| formula | symmetry | case | functional | mean atomic volume [A^3/atom] | measured |
|---|---|---|---|---|---|
| In2MgSe2Te2 | P1 | - | r²SCAN | 32.5 | - |
| Rh3RuSn8 | P422 | - | SevenNet-0 (machine-learned potential) | 20.3 | - |
| Bi2Na2O2SSe | P4mm | -0.75% uniaxial strain along [001] | LDA | 18.5 | - |
| AlAsInSb | Pmm2 | - | BEEF-vdW | 30.0 | - |
| MoNb5 | Cmmm | -1.2% uniaxial strain along [010] | r²SCAN | 17.6 | - |
| Au2MgSi2Sr | P-3m1 | - | optPBE-vdW | 20.9 | - |
| In2MgO6Si | R-3 | - | r2SCAN+rVV10 | 10.1 | - |
| P3SbY4 | Cmmm | - | HSE06 | 24.4 | - |
| InGaAs2 | P4/nmm | - | PBEsol | 21.2 | - |
| ZrAuAl | F-43m | - | LAK | 21.3 | - |
| Ag2Sb | Fm-3m | - | PBEsol | 22.4 | - |
| MgIrPtZn | F-43m | - | rMS-RPBEl | 14.3 | - |
| Hf2InZr | P4/mmm | - | r²SCAN | 22.4 | - |
| Cu6S4Se4SnW | Imm2 | - | PBEsol | 20.5 | - |
| CaGa2Sr3 | P4/mmm | - | PBEsol | 33.7 | - |
| BeS3Te2Zn4 | R3m | - | r²SCAN | 22.0 | - |
| AlGaZn4 | Pmmm | - | PBEsol | 15.1 | - |
| InZn2Zr | P4/mmm | - | r²SCAN | 18.1 | - |
| hcp Rb | - | - | PBEsol | 86.6 | Rb (Im-3m): volume = 88.37 Å³/atom (77 K, diffraction) |
| NbO6ScSr2 | Fm-3m | - | PBEsol | 13.1 | - |
| CMoNTa | Pmm2 | - | PBEsol | 10.4 | - |
| Ag3NbS2SeTe | Cm | +1% biaxial strain in the (001) plane | vdW-DF3-opt1 | 28.1 | - |
| GaTi3Zn2 | P4/mmm | -0.75% biaxial strain in the (001) plane | r²SCAN | 15.2 | - |
| AlGe3Ni4 | Im-3m | - | PET-OMat-S (machine-learned potential) | 12.7 | - |
| BeLi2SiTe4 | I-4 | at 4 GPa | PBEsol | 24.3 | - |
| AsNb2Sb3Ta2 | Pmm2 | - | PBEsol | 19.8 | - |
| AuNa3O | Pm-3m | - | SevenNet-0 (machine-learned potential) | 20.0 | - |
| Pb5S2Se2Te | R3m | -2% uniaxial strain along [0001] | HSE06 | 29.0 | - |
| MgTiRhIn | F-43m | - | r²SCAN | 16.6 | - |
| O6Pb3Sn | R-3 | - | LDA | 13.8 | - |
| rocksaline MgMoN2 | - | +3% biaxial strain in the (0001) plane | PBEsol | 10.0 | unstrained MgMoN2 (P63/mmc): volume = 9.68 Å³/atom (298 K, diffraction) |
| AlN3Sc2 | Immm | at 5 GPa | r²SCAN | 10.3 | - |